Calculated properties

Formula & Symmetry & Case & measured & Theory & Remark & Result \\
\hline
inverse Heusler CoMn2Si & F-43m, No. 216 & - & - & GGA-PBE & - & volume 11.1 Å³/atom \\
AsRbSe2Sr3 & P4/mmm, No. 123 & -3% biaxial strain in the (001) plane & - & vdW-DF-cx & - & density of states within about 0.2 eV of the Fermi level 0.192 states/eV per atom; energy relative to the unstrained cell 18.48 meV/atom; mean in-plane stress, positive in tension -2.995 GPa \\
delta′-NTi2 & I4_1/amd, No. 141 & +1.5% biaxial strain in the (001) plane & - & GGA-PBEsol & - & strain normal to the (001) plane -0.879 % \\
V4CrN5 & I4/m & - & - & r²SCAN & - & magnetic moment 0.28 μB/atom \\
MgCu2-type Al2Ca & - & - & volume 21.49 Å³/atom (diffraction) & GGA-PBEsol & - & volume 20.8 Å³/atom \\
GeMo2Si3 & Amm2, No. 38 & - & - & GGA-PBEsol & - & volume 13.7 Å³/atom \\
chalcopyrite CuInS2 & - & - & volume 21.22 Å³/atom (diffraction) & PET-OMat-S (machine-learned potential) & - & volume 21.7 Å³/atom \\
Mo2S3Te & P3m1, No. 156 & -4.5% biaxial strain in the (0001) plane, other dimensions held & - & PBE+D3(BJ) & - & calculated smallest direct gap 0.856 eV \\
Se4TiZr & I-4m2, No. 119 & - & - & GGA-PBE & - & density of states within about 0.2 eV of the Fermi level 0.236 states/eV per atom \\
MnO6Sr2Ti & Fm-3m, No. 225 & - & - & MACE-MPA-0 (machine-learned potential) & - & volume 11.9 Å³/atom \\
rock salt InN & - & - & InN (F-43m): highest zone-centre phonon 457 cm⁻¹ (film, Raman scattering) & GGA-PBE & without LO-TO splitting & highest zone-center phonon 265 cm-1 \\
GeSiTi2 & Pmmm, No. 47 & - & - & PET-OMAD-S (machine-learned potential) & without LO-TO splitting & highest zone-center phonon 362 cm-1 \\
rock salt FLi & - & +0.5% uniaxial strain along [001] & unstrained FLi (Fm-3m): volume 8.17 Å³/atom (diffraction) & PBEsol+D3 & - & volume 7.9 Å³/atom \\
Pt4Se5Te3 & P3m1, No. 156 & - & - & LDA & doubtful: it includes the strain energy of another functional's geometry & formation energy -0.35 eV/atom \\
C4GeP8Si & P-43m, No. 215 & - & - & GGA-PBE & - & density of states within about 0.4 eV of the Fermi level 0.646 states/eV per atom \\
MgS & P6_3mc, No. 186 & - & MgS (Fm-3m): volume 17.61 Å³/atom (diffraction) & r²SCAN & - & volume 22.6 Å³/atom \\
LaVZn2 & P4/mmm, No. 123 & - & - & RPBE & not the ground state; doubtful & density of states within about 0.2 eV of the Fermi level 0.932 states/eV per atom \\
BaGe6N8 & Imm2, No. 44 & - & - & HSE06@PBE & - & calculated smallest direct gap 4.588 eV \\
GeSi3Ti3Zr & Pm, No. 6 & - & - & LDA & - & density of states within about 0.2 eV of the Fermi level 0.298 states/eV per atom \\
Ge2I3S2Sb & Cmcm, No. 63 & at 2 GPa & - & rev-vdW-DF2 & doubtful & hole mass (harmonic mean over directions) 0.907 m_e \\
AlGaInN3 & Imm2, No. 44 & - & - & GGA-PBE & - & volume 12.7 Å³/atom \\
spinel CoFe2O4 & Fd-3m, No. 227 & - & saturation moment per atom 0.529 μB (spinel) & GGA-PBE & - & magnetic moment 0.70 μB/atom \\
LiMgPtSn & F-43m, No. 216 & - & - & PET-OMat-S (machine-learned potential) & - & bulk modulus 84 GPa \\
AgCuAl2Se4 & I-4 & - & - & MACE-MPA-0+D3(BJ) (machine-learned potential) & - & lowest optical phonon at the zone centre (negative if imaginary) 32.98 cm⁻¹ \\